Calculated properties

[LAK] AgAlS₂ (silver aluminum sulfide) (R3m): V/N = 19 A^3/atom [lab value: AgAlS2 (P3m1): volume = 18.14 Å³/atom (diffraction)]
[r2SCAN+D3(BJ)] C₂H₉N₄O₄As (Cc), under an applied pressure of 1 GPa: lowest zone-center optical phonon frequency (negative if imaginary) = 39.41 1/cm